Computed values

| Compound | Space group | Method | Calculated E$_{gap}$ [eV] | experimental value |
|---|---|---|---|---|
| InNbO4 | Pban | HSE06 | 3.64 | - |
| M-YTaO4 | C2/c | r2SCAN | 4.51 | band gap = 5.0 eV (transmittance) |